Relaxed structures from a DFT study of Re on Nb's site in Nb2O5 (C2/c)

They can include metastable forms and reference structures, such as a clean host or a free molecule. Learned potentials proposed many of the starting structures, and made any amorphous part.

A periodic cell (Nb47O120Re, charge +1, atomic moments summing to 1 μB), relaxed in r2SCAN with forces of up to 0.15 eV/Å left:
168
Lattice="-12.7944 0 -0.0595 -3.5454 7.3394 -10.813 -3.5454 -7.3394 -10.813" pbc="T T T"
O -17.502 -0.32 -20.933
O -7.347 0.486 -20.255
O -10.233 -0.362 -19.637
O -12.761 0.288 -19.144
O -15.636 -0.268 -18.773
O -18.159 0.403 -18.373
O -11.742 -2.079 -18.253
Nb -9.939 -1.183 -17.582
Nb -6.37 -1.191 -17.576
O -8.146 -0.452 -17.596
Nb -16.304 1.276 -17.613
Nb -12.745 1.276 -17.614
O -14.541 2.013 -17.618
O -17.36 -2.068 -16.977
O -17.362 2.8 -16.983
O -10.959 0.368 -16.936
O -13.491 -0.264 -16.466
O -7.088 -2.718 -16.419
O -7.087 2.167 -16.431
O -16.333 0.282 -16.094
O -9.93 2.732 -16.056
O -9.931 -2.163 -16.047
O -12.459 -2.796 -15.556
O -6.052 -0.351 -15.551
O -12.454 2.093 -15.564
O -8.869 -4.43 -14.878
Nb -10.658 -3.707 -14.883
Nb -7.082 -3.711 -14.881
O -15.263 -1.982 -14.913
Nb -17.053 -1.267 -14.92
Nb -13.481 -1.244 -14.934
O -8.868 0.463 -14.889
Nb -10.652 1.197 -14.885
Nb -7.082 1.187 -14.89
O -15.266 2.902 -14.924
Nb -17.051 3.626 -14.926
Nb -13.482 3.634 -14.912
O -5.273 -2.808 -14.207
O -11.675 -0.352 -14.237
O -5.28 2.088 -14.217
O -11.688 4.545 -14.232
O -14.196 0.287 -13.758
O -14.204 -4.629 -13.693
O -7.793 -2.167 -13.719
O -7.803 2.725 -13.724
O -14.218 5.178 -13.743
O -17.039 -5.174 -13.383
O -10.653 -2.713 -13.352
O -17.041 -0.276 -13.391
O -10.653 2.185 -13.352
O -17.047 4.612 -13.393
O -13.172 -2.063 -12.88
O -13.174 2.819 -12.863
O -6.767 -4.533 -12.834
O -6.766 0.361 -12.845
O -6.776 5.251 -12.842
Nb -11.368 -6.082 -12.193
Nb -7.791 -6.074 -12.179
O -9.584 -5.352 -12.176
Nb -14.137 -3.566 -12.215
Nb -4.964 -3.64 -12.159
O -15.956 -2.945 -12.183
Nb -11.341 -1.156 -12.198
Nb -7.776 -1.181 -12.185
O -9.564 -0.443 -12.186
Nb -14.192 1.271 -12.223
Nb -4.969 1.272 -12.166
O -15.976 1.995 -12.222
Nb -11.379 3.73 -12.185
Nb -7.802 3.712 -12.189
O -9.588 4.444 -12.183
Nb -14.219 6.162 -12.211
Nb -4.977 6.151 -12.167
O -12.414 -4.535 -11.532
O -5.981 -2.094 -11.512
O -12.384 0.367 -11.55
O -5.995 2.812 -11.515
O -12.414 5.277 -11.518
O -14.906 -0.284 -11.061
O -8.507 -2.726 -11.026
O -8.515 2.171 -11.021
O -14.923 4.623 -11.044
O -8.514 7.065 -11.016
O -14.869 -5.221 -10.908
O -11.392 -7.054 -10.65
O -11.374 -2.169 -10.67
O -11.369 2.736 -10.659
O -4.926 -4.641 -10.632
O -4.96 0.281 -10.636
O -4.964 5.176 -10.628
O -13.894 -2.828 -10.17
O -13.886 2.083 -10.174
O -7.451 -5.252 -10.13
O -7.481 -0.36 -10.142
O -7.49 4.534 -10.141
Nb -5.661 -6.168 -9.468
O -10.287 -4.437 -9.499
Nb -12.063 -3.701 -9.506
Nb -8.493 -3.709 -9.493
O -3.894 -1.992 -9.463
Nb -14.909 -1.257 -9.522
Nb -5.679 -1.257 -9.465
O -10.296 0.458 -9.498
Nb -12.08 1.182 -9.498
Nb -8.507 1.183 -9.489
O -3.9 2.902 -9.463
Nb -14.908 3.62 -9.522
Nb -5.686 3.629 -9.467
O -10.306 5.367 -9.481
Nb -12.089 6.076 -9.493
Nb -8.506 6.075 -9.487
Re -14.874 -6.121 -9.43
O -13.114 -5.269 -8.87
O -13.102 -0.365 -8.852
O -6.697 -2.806 -8.82
O -6.707 2.089 -8.815
O -13.114 4.541 -8.848
O -2.838 -4.651 -8.314
O -9.222 -2.171 -8.33
O -2.832 0.277 -8.298
O -9.229 2.725 -8.32
O -2.838 5.172 -8.291
O -12.073 -2.73 -7.967
O -12.077 2.173 -7.966
O -5.674 -5.178 -7.943
O -5.674 -0.273 -7.931
O -5.678 4.617 -7.934
O -14.597 -2.098 -7.481
O -14.599 2.812 -7.474
O -8.186 -4.523 -7.448
O -8.198 0.363 -7.442
Nb -6.392 -3.619 -6.774
Nb -2.817 -3.626 -6.762
O -4.599 -2.907 -6.783
Nb -12.792 -1.175 -6.804
Nb -9.219 -1.18 -6.798
O -11.007 -0.456 -6.801
Nb -6.398 1.27 -6.767
Nb -2.827 1.27 -6.765
O -4.611 1.994 -6.764
Nb -12.793 3.712 -6.801
Nb -9.222 3.715 -6.79
O -11.009 4.441 -6.797
O -13.817 0.362 -6.153
O -7.415 -2.08 -6.119
O -7.421 2.814 -6.112
O -9.94 -2.719 -5.629
O -3.546 -0.279 -5.604
O -9.947 2.18 -5.611
O -12.791 -2.171 -5.279
O -12.793 2.731 -5.267
O -6.394 0.284 -5.233
O -2.52 -2.815 -4.746
O -8.916 -0.356 -4.744
O -2.517 2.086 -4.717
O -5.327 -1.989 -4.075
Nb -7.112 -1.261 -4.074
Nb -3.54 -1.264 -4.073
O -11.723 0.458 -4.1
Nb -13.509 1.179 -4.104
Nb -9.937 1.181 -4.087
O -1.74 -0.363 -3.402
O -8.138 2.092 -3.41
O -4.256 0.277 -2.899
O -7.109 -0.276 -2.534
O -9.64 0.364 -2.029
O -12.451 -0.441 -1.41
O -2.441 0.361 -0.691

A periodic cell (Nb19O50Re, charge +2), relaxed in HSE06 with forces of up to 0.15 eV/Å left:
70
Lattice="6.3972 -7.3394 0.0298 -7.8231 -2.4465 5.3619 -4.9713 -7.3394 -5.4214" pbc="T T T"
Nb -0.825 -13.446 -4.078
Nb -3.544 -10.997 -4.057
O -5.211 -6.723 -4.028
Re -3.544 -6.118 -3.965
O -1.722 -14.999 -3.39
O -1.723 -10.112 -3.386
O 2.211 -12.024 -2.804
O -4.231 -9.514 -2.838
O -0.736 -12.493 -2.596
O -7.162 -10.047 -2.618
O -0.743 -7.594 -2.596
O -3.228 -11.882 -2.06
O -3.261 -6.974 -2.085
O 3.163 -9.475 -2
Nb -4.194 -13.356 -1.385
O -6.027 -12.827 -1.358
Nb -1.417 -10.94 -1.364
O 0.386 -10.355 -1.354
Nb -7.855 -8.55 -1.396
Nb -4.258 -8.53 -1.354
O -6.054 -7.917 -1.373
Nb -1.406 -6.087 -1.367
Nb 2.173 -6.092 -1.357
O 0.371 -5.443 -1.353
Nb 2.188 -10.959 -1.29
O -2.497 -14.364 -0.699
O -8.864 -11.884 -0.701
O -2.443 -9.45 -0.715
O 3.962 -7.011 -0.674
O -2.437 -4.566 -0.703
O -4.936 -10.073 -0.166
O -4.931 -5.178 -0.158
O 1.464 -7.586 -0.101
O 1.467 -2.665 -0.107
O -4.972 -14.977 -0.012
O -7.831 -14.436 0.072
O -1.48 -11.98 0.091
O -7.921 -9.538 0.092
O -1.464 -7.085 0.099
O -1.454 -2.181 0.118
O -3.965 -12.595 0.643
O -3.951 -7.69 0.643
O -3.958 -2.79 0.635
O 2.466 -5.217 0.715
O -10.474 -9.988 0.78
O -6.728 -11.705 1.349
Nb -8.473 -11.079 1.315
Nb -4.911 -11.039 1.328
O -0.356 -9.236 1.329
Nb -2.149 -8.596 1.329
O -6.759 -6.795 1.298
Nb -4.942 -6.171 1.313
Nb -8.535 -6.148 1.273
Nb -2.153 -3.708 1.327
Nb 1.427 -8.59 1.362
O -0.347 -4.33 1.351
O -9.627 -7.703 1.943
O -3.16 -10.132 1.983
O -3.172 -5.223 2
O -5.65 -9.535 2.537
O -5.688 -4.631 2.506
O 0.748 -7.097 2.615
O -2.175 -7.595 2.797
O -8.577 -5.172 2.756
O -4.661 -7.005 3.363
O -4.676 -2.124 3.364
Nb -2.851 -10.983 4.028
O -1.064 -10.348 4.044
Nb -2.861 -6.084 4.022
Nb -5.667 -3.669 3.969

A periodic cell (Nb19O50Re, charge +1, net moment 1 μB), relaxed in HSE06 with forces of up to 0.35 eV/Å left:
70
Lattice="6.3972 -7.3394 0.0298 -7.8231 -2.4465 5.3619 -4.9713 -7.3394 -5.4214" pbc="T T T"
Nb -0.719 -13.492 -4.062
Nb -3.525 -11.038 -4.075
O -5.263 -6.775 -4.053
Re -3.519 -6.111 -3.962
O -1.722 -15.008 -3.393
O -1.738 -10.115 -3.389
O 2.16 -12.007 -2.809
O -4.231 -9.528 -2.838
O -0.751 -12.493 -2.59
O -7.151 -10.047 -2.616
O -0.757 -7.59 -2.585
O -3.244 -11.885 -2.054
O -3.258 -6.968 -2.113
O 3.152 -9.472 -2.009
Nb -4.192 -13.362 -1.378
Nb -1.419 -10.956 -1.38
O 0.37 -10.347 -1.351
Nb -7.846 -8.54 -1.402
Nb -4.244 -8.539 -1.367
O -6.044 -7.909 -1.382
Nb -1.401 -6.079 -1.367
O -6.023 -12.835 -1.343
Nb 2.176 -10.975 -1.315
Nb 2.184 -6.087 -1.329
O 0.376 -5.439 -1.336
O -2.479 -14.349 -0.696
O -8.851 -11.895 -0.706
O -2.448 -9.445 -0.72
O 3.959 -7.013 -0.661
O -2.443 -4.567 -0.71
O -4.942 -10.059 -0.161
O 1.459 -7.587 -0.095
O -4.938 -5.159 -0.147
O 1.451 -2.708 -0.125
O -4.92 -14.987 -0.014
O -7.834 -14.438 0.076
O -1.484 -11.972 0.092
O -7.886 -9.518 0.082
O -1.467 -7.08 0.095
O -1.458 -2.188 0.105
O -3.953 -7.67 0.645
O -3.957 -2.783 0.647
O -3.975 -12.588 0.657
O -10.425 -10.086 0.686
O 2.474 -5.221 0.707
O -6.765 -11.657 1.325
Nb -8.558 -11.037 1.298
Nb -4.957 -11.037 1.329
O -0.361 -9.223 1.333
Nb -2.163 -8.597 1.326
O -6.751 -6.778 1.309
Nb -8.542 -6.145 1.279
Nb -4.946 -6.147 1.333
O -0.356 -4.335 1.349
Nb -2.155 -3.706 1.328
Nb 1.437 -8.594 1.368
O -9.565 -7.696 1.945
O -3.17 -10.122 1.983
O -3.158 -5.221 2.002
O -5.65 -9.532 2.559
O 0.744 -7.1 2.625
O -5.659 -4.634 2.557
O -2.173 -7.594 2.794
O -8.574 -5.162 2.763
O -4.653 -7.011 3.366
O -4.672 -2.117 3.368
Nb -2.864 -10.988 4.016
O -1.078 -10.341 4.028
Nb -2.864 -6.085 4.031
Nb -5.676 -3.637 4.026

A periodic cell (Nb19O50Re, net moment 2 μB), relaxed in HSE06 with forces of up to 0.12 eV/Å left:
70
Lattice="6.3972 -7.3394 0.0298 -7.8231 -2.4465 5.3619 -4.9713 -7.3394 -5.4214" pbc="T T T"
Nb -0.675 -13.523 -4.07
Nb -3.527 -11.068 -4.063
O -5.312 -6.748 -4.092
Re -3.466 -6.09 -3.957
O -1.729 -15.031 -3.395
O -1.747 -10.114 -3.391
O 2.182 -12.017 -2.81
O -4.242 -9.542 -2.831
O -0.747 -12.485 -2.596
O -7.144 -10.053 -2.622
O -0.748 -7.591 -2.584
O -3.244 -6.996 -2.086
O -3.256 -11.919 -2.022
O 3.148 -9.467 -2.002
O -6.041 -12.806 -1.355
Nb -1.439 -10.991 -1.398
O 0.364 -10.351 -1.361
Nb -7.838 -8.529 -1.405
Nb -4.243 -8.541 -1.371
O -6.037 -7.902 -1.384
Nb -1.416 -6.079 -1.366
Nb -4.242 -13.44 -1.335
Nb 2.158 -10.967 -1.315
Nb 2.172 -6.077 -1.323
O 0.367 -5.442 -1.341
O -2.441 -14.346 -0.696
O -8.85 -11.889 -0.714
O -2.447 -9.455 -0.715
O 3.951 -7.006 -0.669
O -2.445 -4.567 -0.714
O -4.946 -14.968 -0.097
O -4.945 -10.047 -0.145
O 1.458 -7.604 -0.11
O -4.936 -5.155 -0.145
O 1.454 -2.706 -0.1
O -7.864 -14.412 0.076
O -1.464 -11.964 0.101
O -7.861 -9.519 0.076
O -1.463 -7.078 0.097
O -1.463 -2.185 0.104
O -3.957 -2.791 0.643
O -3.963 -12.566 0.677
O -10.37 -10.09 0.673
O -3.951 -7.667 0.657
O 2.44 -5.228 0.691
O -6.769 -11.661 1.316
Nb -8.579 -11.03 1.295
Nb -4.973 -11.042 1.331
O -0.357 -9.222 1.341
Nb -2.161 -8.607 1.325
O -6.743 -6.773 1.316
Nb -8.533 -6.129 1.285
Nb -4.946 -6.146 1.338
O -0.365 -4.345 1.338
Nb -2.155 -3.707 1.323
Nb 1.443 -8.586 1.371
O -9.52 -7.671 1.934
O -3.165 -10.119 1.996
O -3.161 -5.222 1.997
O -5.649 -9.529 2.567
O 0.744 -7.098 2.602
O -5.651 -4.634 2.58
O -2.176 -7.593 2.79
O -8.569 -5.148 2.774
O -4.66 -7.006 3.359
O -4.668 -2.117 3.371
Nb -2.862 -10.976 4.02
O -1.079 -10.338 4.035
Nb -2.874 -6.075 4.03
Nb -5.679 -3.623 4.049

A periodic cell (Nb19O50Re, charge -1, net moment 3 μB), relaxed in HSE06 with forces of up to 0.23 eV/Å left:
70
Lattice="6.3972 -7.3394 0.0298 -7.8231 -2.4465 5.3619 -4.9713 -7.3394 -5.4214" pbc="T T T"
Nb -0.663 -13.521 -4.084
O -5.317 -6.756 -4.095
Nb -3.53 -11.086 -4.037
Re -3.465 -6.102 -3.91
O -1.717 -15.035 -3.405
O -1.751 -10.117 -3.392
O 2.173 -11.952 -2.81
O -4.244 -9.54 -2.824
O -0.736 -12.495 -2.602
O -7.132 -10.054 -2.628
O -0.758 -7.584 -2.593
O -3.24 -11.922 -2.019
O 3.152 -9.441 -2.002
O -3.244 -6.999 -2.03
O -6.065 -12.759 -1.394
Nb -1.488 -11.029 -1.404
O 0.331 -10.363 -1.366
Nb -4.243 -8.551 -1.354
Nb -7.833 -8.524 -1.407
O -6.029 -7.897 -1.383
Nb -1.427 -6.079 -1.358
Nb -4.306 -13.539 -1.287
Nb 2.122 -10.954 -1.318
Nb 2.164 -6.076 -1.322
O 0.363 -5.445 -1.343
O -2.395 -14.338 -0.697
O -8.843 -11.898 -0.726
O -2.449 -9.454 -0.701
O 3.954 -7.002 -0.673
O -2.448 -4.564 -0.714
O -4.906 -14.914 -0.17
O -4.944 -10.041 -0.129
O 1.461 -7.611 -0.123
O -4.944 -5.15 -0.14
O 1.458 -2.716 -0.081
O -7.854 -14.413 0.067
O -1.458 -11.965 0.12
O -7.834 -9.516 0.07
O -1.453 -7.074 0.107
O -1.462 -2.18 0.105
O -10.32 -10.13 0.607
O -3.954 -12.556 0.685
O -3.948 -7.662 0.67
O 2.439 -5.232 0.683
O -3.953 -2.783 0.653
O -6.776 -11.659 1.305
Nb -4.989 -11.055 1.341
Nb -8.608 -11.019 1.282
O -0.356 -9.225 1.343
Nb -2.157 -8.616 1.323
O -6.742 -6.779 1.328
Nb -8.534 -6.133 1.287
Nb -4.954 -6.138 1.346
O -0.371 -4.343 1.325
Nb -2.16 -3.703 1.318
Nb 1.442 -8.569 1.379
O -9.517 -7.663 1.944
O -3.161 -10.118 1.999
O -3.163 -5.224 1.991
O -5.651 -9.525 2.565
O 0.754 -7.092 2.566
O -5.642 -4.64 2.591
O -2.173 -7.596 2.786
O -8.564 -5.153 2.782
O -4.662 -7.011 3.358
O -4.655 -2.122 3.361
Nb -2.872 -10.983 4.014
O -1.081 -10.342 4.029
Nb -2.861 -6.068 4.018
Nb -5.682 -3.615 4.07

A periodic cell (Nb19O50Re, charge -2), relaxed in HSE06 with forces of up to 0.15 eV/Å left:
70
Lattice="6.3972 -7.3394 0.0298 -7.8231 -2.4465 5.3619 -4.9713 -7.3394 -5.4214" pbc="T T T"
Nb -0.672 -13.531 -4.107
O 1.058 -14.047 -4.049
Nb -3.544 -11.099 -4.038
Re -3.469 -6.078 -3.903
O -1.73 -15.062 -3.402
O -1.773 -10.128 -3.401
O 2.196 -11.978 -2.792
O -4.266 -9.548 -2.835
O -0.757 -12.5 -2.598
O -7.131 -10.066 -2.628
O -0.754 -7.588 -2.612
O -3.272 -11.929 -2.034
O 3.156 -9.435 -2.023
O -3.24 -7.023 -2.045
O -6.063 -12.792 -1.385
Nb -1.473 -11.043 -1.439
O 0.323 -10.363 -1.387
Nb -4.245 -8.559 -1.364
Nb -7.834 -8.528 -1.421
O -6.034 -7.896 -1.391
Nb -1.447 -6.085 -1.4
O 0.354 -5.45 -1.352
Nb -4.293 -13.537 -1.281
Nb 2.127 -10.963 -1.307
Nb 2.148 -6.09 -1.33
O -2.398 -14.344 -0.71
O -8.834 -11.912 -0.735
O -2.456 -9.45 -0.712
O 3.941 -7.01 -0.685
O -2.449 -4.574 -0.721
O -4.883 -14.932 -0.134
O -4.953 -10.046 -0.137
O 1.455 -7.621 -0.138
O -4.953 -5.144 -0.136
O 1.443 -2.715 -0.081
O -7.86 -14.423 0.055
O -1.471 -11.968 0.098
O -7.83 -9.524 0.055
O -1.453 -7.078 0.076
O -1.462 -2.179 0.096
O -10.296 -10.148 0.601
O -3.946 -2.783 0.649
O -3.963 -12.562 0.676
O -3.956 -7.659 0.655
O 2.41 -5.238 0.672
O -6.773 -11.665 1.287
Nb -4.994 -11.063 1.334
Nb -8.624 -11.028 1.258
O -0.365 -9.238 1.33
Nb -2.161 -8.62 1.289
O -6.734 -6.786 1.318
Nb -8.535 -6.124 1.281
O -0.388 -4.349 1.315
Nb -2.18 -3.705 1.308
Nb 1.434 -8.555 1.392
Nb -4.963 -6.141 1.35
O -9.488 -7.63 1.929
O -3.163 -10.114 1.984
O -3.159 -5.227 1.987
O -5.664 -9.527 2.549
O 0.75 -7.106 2.55
O -5.638 -4.652 2.605
O -2.175 -7.599 2.761
O -8.551 -5.139 2.784
O -4.667 -7.024 3.353
O -4.666 -2.129 3.359
Nb -2.879 -10.991 3.997
O -1.086 -10.328 4.025
Nb -2.873 -6.085 4.003
Nb -5.697 -3.616 4.086

A periodic cell (Nb19O50Re, charge -2, net moment 2 μB), relaxed in HSE06 with forces of up to 0.16 eV/Å left:
70
Lattice="6.3972 -7.3394 0.0298 -7.8231 -2.4465 5.3619 -4.9713 -7.3394 -5.4214" pbc="T T T"
Nb -0.659 -13.531 -4.105
O -5.318 -6.767 -4.093
Nb -3.539 -11.092 -4.04
Re -3.467 -6.108 -3.898
O -1.717 -15.041 -3.411
O -1.771 -10.122 -3.396
O 2.173 -11.966 -2.82
O -4.254 -9.544 -2.83
O -0.744 -12.502 -2.617
O -7.133 -10.055 -2.636
O -0.758 -7.588 -2.605
O -3.256 -11.927 -2.038
O 3.163 -9.439 -2.019
O -3.24 -7.009 -2.039
O -6.072 -12.757 -1.406
Nb -1.49 -11.039 -1.427
O 0.328 -10.38 -1.379
Nb -7.831 -8.524 -1.414
O -6.034 -7.901 -1.379
Nb -1.441 -6.086 -1.372
O 0.365 -5.454 -1.356
Nb -4.317 -13.549 -1.281
Nb 2.119 -10.974 -1.314
Nb -4.242 -8.571 -1.345
Nb 2.158 -6.074 -1.329
O -2.402 -14.345 -0.708
O -8.844 -11.913 -0.736
O -2.452 -9.448 -0.698
O 3.95 -7.003 -0.673
O -2.445 -4.566 -0.713
O -4.918 -14.921 -0.179
O -4.951 -5.156 -0.152
O -4.946 -10.044 -0.127
O 1.457 -7.618 -0.133
O 1.451 -2.712 -0.085
O -7.854 -14.419 0.064
O -1.468 -11.968 0.109
O -7.833 -9.523 0.06
O -1.447 -7.077 0.102
O -1.465 -2.18 0.095
O -10.314 -10.131 0.59
O -3.954 -2.786 0.646
O -3.967 -12.566 0.663
O -3.946 -7.664 0.659
O 2.43 -5.234 0.672
O -6.784 -11.66 1.288
Nb -4.999 -11.069 1.35
Nb -8.62 -11.023 1.269
O -0.356 -9.234 1.334
Nb -2.16 -8.62 1.306
O -6.749 -6.773 1.308
Nb -8.543 -6.127 1.267
Nb -4.961 -6.146 1.343
O -0.379 -4.347 1.315
Nb -2.175 -3.703 1.308
Nb 1.437 -8.566 1.377
O -9.542 -7.667 1.937
O -3.161 -10.113 1.994
O -3.159 -5.222 1.989
O -5.661 -9.531 2.558
O 0.749 -7.098 2.557
O -5.646 -4.646 2.586
O -2.172 -7.594 2.776
O -8.563 -5.148 2.772
O -4.659 -7.013 3.347
O -4.662 -2.128 3.353
Nb -2.882 -10.992 3.996
O -1.084 -10.342 4.017
Nb -2.868 -6.078 4.006
Nb -5.692 -3.62 4.067

A periodic cell (Nb19O50Re, charge -3, net moment 1 μB), relaxed in HSE06 with forces of up to 0.11 eV/Å left:
70
Lattice="6.3972 -7.3394 0.0298 -7.8231 -2.4465 5.3619 -4.9713 -7.3394 -5.4214" pbc="T T T"
Nb -0.58 -13.553 -4.1
Nb -3.558 -11.121 -4.037
O -5.263 -6.749 -3.996
Re -3.338 -6.09 -3.713
O -1.706 -15.028 -3.4
O -1.766 -10.14 -3.421
O -4.317 -9.588 -2.853
O 2.209 -11.931 -2.727
O -7.142 -10.059 -2.675
O -0.729 -12.487 -2.628
O -0.773 -7.63 -2.632
O -3.243 -11.911 -2.056
O 3.163 -9.41 -1.978
O -3.4 -7.109 -1.942
Nb -1.694 -6.078 -1.68
Nb -1.511 -11.029 -1.479
O -6.076 -12.781 -1.381
O 0.279 -10.313 -1.404
Nb -7.87 -8.522 -1.413
O -6.086 -7.901 -1.396
O 0.295 -5.462 -1.409
Nb 2.086 -10.894 -1.274
Nb -4.342 -8.675 -1.331
Nb 2.013 -6.021 -1.303
Nb -4.332 -13.574 -1.186
O -2.367 -14.314 -0.705
O -8.827 -11.921 -0.726
O -2.505 -9.496 -0.716
O -2.507 -4.546 -0.742
O 3.986 -6.982 -0.635
O -4.854 -14.894 -0.062
O -5.021 -10.077 -0.121
O 1.445 -7.592 -0.104
O -4.985 -5.1 -0.107
O 1.443 -2.71 -0.07
O -1.556 -7.116 0.038
O -7.839 -14.424 0.072
O -1.416 -11.927 0.089
O -7.81 -9.546 0.05
O -1.463 -2.17 0.063
O -3.929 -12.514 0.678
O -10.26 -10.143 0.652
O -4.041 -7.673 0.672
O 2.402 -5.237 0.659
O -3.97 -2.751 0.657
Nb -8.562 -11.074 1.245
Nb -2.092 -8.464 1.177
O -6.72 -11.68 1.349
O -0.341 -9.232 1.342
O -6.715 -6.761 1.341
Nb -8.457 -6.012 1.263
O -0.391 -4.377 1.299
Nb -2.163 -3.691 1.255
Nb -4.936 -11.01 1.426
Nb 1.428 -8.532 1.416
Nb -4.931 -6.129 1.359
O -9.43 -7.55 1.848
O -3.177 -10.085 2.007
O -3.165 -5.208 1.98
O -5.685 -9.521 2.595
O 0.746 -7.104 2.616
O -5.649 -4.606 2.633
O -2.179 -7.568 2.761
O -8.507 -5.075 2.781
O -4.692 -6.988 3.367
O -4.66 -2.113 3.377
Nb -2.863 -10.9 3.989
Nb -2.874 -6.119 3.988
O -1.062 -10.281 4.081
Nb -5.688 -3.612 4.127

A periodic cell (Nb19O50Re, charge -4), relaxed in HSE06:
70
Lattice="6.3972 -7.3394 0.0298 -7.8231 -2.4465 5.3619 -4.9713 -7.3394 -5.4214" pbc="T T T"
Nb -0.581 -13.554 -4.115
Nb -3.554 -11.118 -4.019
O -5.27 -6.733 -3.989
Re -3.339 -6.081 -3.702
O -1.705 -15.028 -3.401
O -1.786 -10.139 -3.419
O -4.325 -9.589 -2.845
O 2.219 -11.939 -2.712
O -7.138 -10.058 -2.677
O -0.737 -12.488 -2.62
O -0.765 -7.629 -2.642
O -3.257 -11.911 -2.058
O 3.185 -9.391 -1.981
O -3.402 -7.117 -1.943
Nb -1.7 -6.084 -1.705
Nb -1.493 -11.037 -1.494
O -6.076 -12.78 -1.387
O 0.277 -10.309 -1.408
Nb -7.868 -8.521 -1.425
O -6.085 -7.901 -1.396
O 0.298 -5.45 -1.415
Nb 2.089 -10.913 -1.259
Nb -4.338 -8.675 -1.316
Nb 2.005 -6.026 -1.3
Nb -4.33 -13.576 -1.182
O -2.37 -14.315 -0.71
O -8.822 -11.931 -0.732
O -2.503 -9.496 -0.711
O -2.508 -4.54 -0.728
O 3.987 -6.978 -0.634
O -4.861 -14.883 -0.055
O -5.021 -10.072 -0.103
O 1.443 -7.592 -0.104
O -4.994 -5.106 -0.108
O 1.438 -2.706 -0.064
O -7.8 -9.543 0.044
O -1.554 -7.123 0.033
O -7.837 -14.424 0.072
O -1.43 -11.926 0.085
O -1.459 -2.166 0.063
O -10.243 -10.144 0.632
O -3.934 -12.518 0.682
O -4.037 -7.668 0.673
O 2.396 -5.235 0.661
O -3.968 -2.742 0.673
Nb -8.57 -11.061 1.221
Nb -2.092 -8.467 1.163
Nb -2.161 -3.688 1.245
O -6.721 -11.688 1.341
O -0.343 -9.241 1.337
O -6.71 -6.765 1.337
Nb -8.455 -6.014 1.265
O -0.392 -4.377 1.3
Nb -4.945 -11.028 1.437
Nb 1.424 -8.533 1.427
Nb -4.936 -6.121 1.371
O -9.435 -7.533 1.844
O -3.173 -10.084 2.006
O -3.157 -5.209 1.981
O -5.692 -9.521 2.596
O 0.738 -7.11 2.61
O -5.64 -4.607 2.63
O -2.178 -7.57 2.759
O -8.486 -5.074 2.789
O -4.692 -6.993 3.371
O -4.656 -2.113 3.381
Nb -2.872 -10.906 3.976
Nb -2.868 -6.126 3.977
O -1.057 -10.274 4.08
Nb -5.699 -3.62 4.145

A periodic cell (Nb19O50Re, charge +2), relaxed in DD-RSH-CAM with forces of up to 0.28 eV/Å left:
70
Lattice="6.3972 -7.3394 0.0298 -7.8231 -2.4465 5.3619 -4.9713 -7.3394 -5.4214" pbc="T T T"
Nb -0.836 -13.436 -4.085
Nb -3.537 -10.986 -4.047
O -5.208 -6.692 -4.018
Re -3.546 -6.109 -3.957
O -1.724 -14.983 -3.384
O -1.715 -10.102 -3.379
O 2.224 -12.032 -2.781
O -4.213 -9.524 -2.816
O -0.751 -12.486 -2.615
O -7.18 -10.036 -2.642
O -0.754 -7.588 -2.617
O -3.231 -11.892 -2.068
O -3.267 -6.982 -2.088
O 3.16 -9.488 -2.005
Nb -4.186 -13.36 -1.38
O -6.024 -12.865 -1.36
Nb -1.419 -10.946 -1.371
O 0.389 -10.394 -1.352
Nb -7.864 -8.558 -1.405
O -6.058 -7.962 -1.368
Nb -1.414 -6.093 -1.379
Nb 2.179 -6.1 -1.351
O 0.372 -5.484 -1.354
Nb 2.195 -10.966 -1.281
Nb -4.255 -8.535 -1.347
O -2.499 -14.373 -0.694
O -8.859 -11.895 -0.699
O -2.441 -9.462 -0.71
O 3.965 -7.023 -0.669
O -2.434 -4.575 -0.696
O -4.918 -10.065 -0.145
O 1.48 -7.578 -0.08
O -4.914 -5.17 -0.134
O 1.487 -2.651 -0.082
O -4.967 -14.966 0.016
O -7.847 -14.445 0.052
O -1.495 -11.988 0.069
O -7.942 -9.547 0.071
O -1.482 -7.095 0.073
O -1.47 -2.192 0.095
O -3.965 -12.583 0.633
O -3.954 -7.681 0.636
O -3.96 -2.78 0.628
O 2.466 -5.208 0.711
O -10.488 -9.966 0.79
O -6.725 -11.667 1.348
Nb -8.471 -11.073 1.309
Nb -4.902 -11.034 1.334
O -0.356 -9.194 1.329
Nb -2.155 -8.589 1.318
O -6.759 -6.755 1.296
Nb -4.936 -6.166 1.32
Nb -8.542 -6.143 1.263
Nb -2.158 -3.701 1.318
Nb 1.431 -8.583 1.368
O -0.345 -4.287 1.35
O -3.158 -10.121 1.987
O -9.63 -7.694 1.953
O -3.168 -5.214 2.005
O -5.67 -4.642 2.528
O -5.631 -9.545 2.557
O 0.765 -7.1 2.632
O -8.593 -5.164 2.731
O -2.19 -7.588 2.773
O -4.661 -7.018 3.358
O -4.68 -2.135 3.358
Nb -2.855 -10.991 4.02
O -1.064 -10.39 4.039
Nb -2.863 -6.094 4.013
Nb -5.66 -3.678 3.975
